First-principles data

Crystal & Symmetry & System & Functional & Remark & Result & measured \\
\hline
YRuIr & Imma & - & HSE06 & - & density of states within about 0.2 eV of the Fermi level 0.704 states/eV per atom; shear modulus (Hill average) 42.85 GPa; Young's modulus (Hill average) 120.0 GPa; Poisson's ratio (Hill average) 0.400; longitudinal speed of sound in a polycrystal 4.611 km/s; transverse speed of sound in a polycrystal 1.884 km/s & - \\
Cd2BeZnS2Se2 & Pm & - & PBEsol & - & longitudinal speed of sound in a polycrystal 4.463 km/s; transverse speed of sound in a polycrystal 2.259 km/s; elastic Debye temperature 269.5 K & - \\
ordered Hg0.5Zn0.5Te & P-4m2 & (001)-plane biaxial strain: +1.5% & evGW@r²SCAN & - & computed band gap 0.95 eV & - \\
AgCuMgSnTe4 & I-4 & uniaxial [001] strain of -2% & PBEsol & - & lowest optical phonon at the zone centre (negative if imaginary) 32.43 cm⁻¹ & - \\
C4Ta2TiV & P2/m & - & PET-MAD-S 1.6 (machine-learned potential) & - & volume 10.3 Å³/atom & - \\
La2PtS & R-3m & in the La2PtSe lattice & r2SCAN & - & lowest optical phonon at the zone centre (negative if imaginary) 60.29 cm⁻¹ & - \\
MoNb4 & I4/m & - & PBEsol & - & lowest optical phonon at the zone centre (negative if imaginary) 167.2 cm⁻¹ & - \\
Ca2Cl5Rb & Immm & sheared by +2.4% between the [010] and [100] axes & PBEsol & - & computed smallest direct gap 4.812 eV & - \\
S3SeSnTa & P3m1 & - & HSE06 & - & density of states within about 0.2 eV of the Fermi level 0.290 states/eV per atom & - \\
Ag2Al & P21/m & - & PBEsol & - & formation energy -0.11 eV/atom & - \\
HfPtS6Zr & P3m1 & - & LDA & - & elastic constant C13 20.17 GPa; elastic constant C33 60.49 GPa; elastic constant C44 24.19 GPa; Poisson's ratio (Hill average) 0.216 & - \\
lime (calcium oxide) & - & sheared by +1.5% between the [110] and [001] axes & PBEsol & without LO-TO splitting & highest zone-center phonon 275 cm-1 & unstrained CaO (Fm-3m): highest zone-centre phonon = 295 cm⁻¹ (infrared dielectric response) \\
lanthanum trialuminide & Pm-3m & - & WC+SOC & doubtful & density of states within about 0.2 eV of the Fermi level 0.490 states/eV per atom; mean Fermi velocity 5.599 10⁵ m/s & - \\
lanthanum copper oxyselenide & P4/nmm & - & MS0 & - & formation energy -2.14 eV/atom & - \\
Au2Ge2Y & I4/mmm & pressurized to 9 GPa & r2SCAN & - & lattice constant a 4.206 Å; lattice constant c 10.40 Å; density 11.34 g/cm³; mean distance to the nearest neighbour 2.586 Å; shortest distance from Ge to its first shell of neighbours 2.322 Å; longest distance from Ge to its first shell of neighbours 2.548 Å & - \\
zinc silicon arsenide & R3m & - & r2SCAN & - & density 4.638 g/cm³; mean distance to the nearest neighbour 2.355 Å; lattice constant a 3.956 Å; lattice constant c 19.28 Å; mean distance from the Si site to its 4 nearest neighbours 2.435 Å & ZnSiAs2 (chalcopyrite, I-42d): density = 4.7 g/cm³ \\